r2SCANh run on monoclinic Cu2ZnSiTeSe3 (Cm, #8) finished: calculated least direct gap = 1.32 eV, calculated band gap with spin-orbit coupling = 1.27 eV, density = 5.42 g/cm³, energy above competing phases = 22 meV/atom
HSE run on α-uranium trioxide (P-3m1, #164), no spin finished: calculated least direct gap = 3.41 eV, density = 9.50 g/cm³ [observed: UO3 (P21): band gap = 2.17 eV (experimental value quoted from Idriss); UO3 (α, hexagonal, P-3m1): density = 8.34 g/cm³ (X-ray)]